DFT results

Y3As2Bi in P-3m1, +0.8% biaxial strain in the (0001) plane by PET-OMat-S (machine-learned potential) (remark: without LO-TO splitting) => highest Γ-point phonon frequency 184 cm^-1
In3AlO6 in P-6m2 by DFT (PBEsol) (remark: without LO-TO splitting) => highest Γ-point phonon frequency 734 cm^-1
Ti5Pd in Cmmm, +3% uniaxial strain along [100] by DFT (r2SCAN) (remark: without LO-TO splitting) => highest Γ-point phonon frequency 263 cm^-1
LaV2CoIr in Cmcm by MACE-MPA-0 (machine-learned potential) (remark: doubtful: it relaxed to a cell whose proportions differ from the given one's by over 8%; without LO-TO splitting) => highest Γ-point phonon frequency 239 cm^-1
HfZr2NbN4 in Pmmm by DFT (PBEsol) (remark: without LO-TO splitting) => highest Γ-point phonon frequency 563 cm^-1
moganite (SiO2) in C2/c, +3% biaxial strain in the (100) plane by DFT (r2SCAN) (remark: without LO-TO splitting) => highest Γ-point phonon frequency 1207 cm^-1 [observed: unstrained SiO2 (P42/mnm): highest zone-centre phonon 966.2 cm⁻¹ (Raman)]
Zr2Se in P63/mmc, +1% equibiaxial strain in (11-20) by hybrid DFT (HSE06) (remark: without LO-TO splitting) => highest Γ-point phonon frequency 243 cm^-1
CdSnGe2O6 in R3, on the lattice of MgSnGe2O6 by rVV10 (remark: without LO-TO splitting) => highest Γ-point phonon frequency 649 cm^-1
LuNbSi in P4/nmm by HISS (remark: without LO-TO splitting) => highest Γ-point phonon frequency 334 cm^-1
LiCuSc2Se4 in I-42m, shear strain of +3.6% between the [100] and [001] directions by DFT (r2SCAN) (remark: without LO-TO splitting) => highest Γ-point phonon frequency 318 cm^-1
Ir5Al4Ge in P4/mmm, -1% [110] uniaxial strain by MACE-MPA-0 (machine-learned potential) (remark: without LO-TO splitting) => highest Γ-point phonon frequency 396 cm^-1
CsNa2BiBr6 in R3, +2.4% equibiaxial strain in (0001) by r2SCAN+D4 (remark: without LO-TO splitting) => highest Γ-point phonon frequency 166 cm^-1